DFT results

r2SCAN gives Ti5Te4 [I4/m] (-1% uniaxial strain along [110]) an atomic volume of 21.6 A^3/atom. Measurements on unstrained Ti5Te4 (I4/m) find a volume of 21.65 Å³/atom (diffraction).